DFT results

Task: estimate the DFT-PBEsol result for NdCo2In in Pmma.
Answer: 300 K current-weighted mean free path of conduction electrons 6.4 nm and transport spin polarization P (majority minus minority) 75 %

Task: estimate the r2SCAN + spin-orbit coupling result for n-type conduction in BaCdPF in P4/nmm.
Answer: absolute Seebeck coefficient S(T = 600 K) at doping level N = 1e+18 cm⁻³ -467 μV K⁻¹, absolute Seebeck coefficient S(T = 600 K) at doping level N = 1e+19 cm⁻³ -273 μV K⁻¹ and absolute Seebeck coefficient S(T = 600 K) at doping level N = 1e+20 cm⁻³ -106 μV K⁻¹

Task: estimate the DFT-r2SCAN result for PbTi2O6 in C2/m.
Answer: lead phonon band centre 116 cm-1, titanium phonon band centre 315 cm-1 and oxygen phonon band centre 419 cm-1

Q: What does DFT-r2SCAN give for BaAu2GeS4 in C2221 (at 300 kelvin)?
A: The median heat-carrier MFP is 14 nm, the median phonon group velocity (heat-carrying modes) is 1.3 km/s and the median lifetime of heat-carrying phonons is 12 ps.

Q: What does DFT-r2SCAN give for Mo5B2P in I4/mcm?
A: The intrinsic resistivity at 300 K is 49.0 uOhm cm.

Task: estimate the DFT-r2SCAN result for YNiB4 in I4/mmm.
Answer: ω_p 2.8 eV, square root of the mean-square Fermi velocity 0.33 ×10⁶ m/s, N_↑(E_F) + N_↓(E_F) 0.27 per eV per atom, electron-phonon interaction constant λ_el-ph 0.27, transport electron-phonon coupling constant 0.28 and phonon energy ħω where cumulative λ_tr(ω) reaches λ_tr/2 45 meV

Q: What does DFT-r2SCAN give for Ti8GeSi7 in P-1 (at 600 kelvin) (remark: metallic, and in good metals electrons carry most of the heat; the lattice part leaves out scattering by electrons, so may be too high)?
A: The a-axis lattice thermal conductivity is 7.8 W m-1 K-1, the b-axis lattice thermal conductivity is 7.5 W m-1 K-1 and the κ_lat (c axis) is 8.1 W m-1 K-1.

Q: What does r2SCAN+rVV10 give for AgAlGeSe4 in I-4?
A: The computed direct band gap is 1.95 eV.

Task: estimate the r2SCAN+rVV10 result for Ba2CaAg2S4 in C2/m.
Answer: root-mean-square displacement of calcium atoms along a at 298 K 0.109 Å, rms displacement u_rms of Ca along [010] at T = 298 K 0.097 Å, rms thermal displacement of Ca atoms parallel to c at 298 K 0.091 Å, root-mean-square displacement of sulfur atoms along a at 298 K 0.101 Å, rms displacement u_rms of S along [010] at T = 298 K 0.099 Å and rms thermal displacement of S atoms parallel to c at 298 K 0.099 Å

Task: estimate the r2SCAN+rVV10 result for Cs4Ga2Se5 in P-1.
Answer: cesium phonon band centre 55 cm-1, gallium phonon band centre 176 cm-1 and selenium phonon band centre 121 cm-1

Task: estimate the r2SCAN+U result for Ba2FeScO5 in P21/m (at 300 kelvin).
Answer: κ_ph 2.9 W m-1 K-1, isotope-pure lattice thermal conductivity (LTC) 2.9 W m-1 K-1, κ_L at 100 nm grain size 2.3 W m-1 K-1, lattice contribution to the thermal diffusivity 1.3 mm²/s, isochoric heat capacity per unit volume 2.23 MJ/(m³ K) and heat-capacity-weighted relative anharmonic linewidth (% of phonon frequency) 3.4

Q: What does DFT-r2SCAN give for MgHfWO6 in P42nm?
A: The total (electronic + ionic) dielectric constant is 28.1.

Task: estimate the DFT-r2SCAN result for Ca5NbN5 in Cm.
Answer: elastic stiffness C46 5.9 GPa

Task: estimate the HSE06 + spin-orbit coupling result for n-type conduction in silver zirconium phosphate in R-3c (remark: The electrons are so heavy that they may hop rather than move in bands, which the calculation assumes).
Answer: absolute Seebeck coefficient S(T = 600 K) at doping level N = 1e+18 cm⁻³ -783 μV K⁻¹, absolute Seebeck coefficient S(T = 600 K) at doping level N = 1e+19 cm⁻³ -585 μV K⁻¹, absolute Seebeck coefficient S(T = 600 K) at doping level N = 1e+20 cm⁻³ -387 μV K⁻¹ and absolute Seebeck coefficient S(T = 600 K) at doping level N = 1e+21 cm⁻³ -190 μV K⁻¹

Task: estimate the r2SCAN and r2SCAN+rVV10 result for Au2SnS3 in Cmc21 (remark: signs depend on the cell's orientation).
Answer: Pockels tensor component r23 1.96 pm/V, Pockels tensor component r13 1.87 pm/V, Pockels tensor component r51 1.78 pm/V, Pockels tensor component r42 1.52 pm/V and Pockels tensor component r33 -0.18 pm/V

Experimentally, Ba2LaSbO6 (R-3) has a static permittivity of 15.8 (polycrystal, resonant modes of a filled microwave cavity).
Task: estimate the DFT-r2SCAN result for Ba2LaSbO6 in R-3.
Answer: total (electronic + ionic) dielectric constant 22.4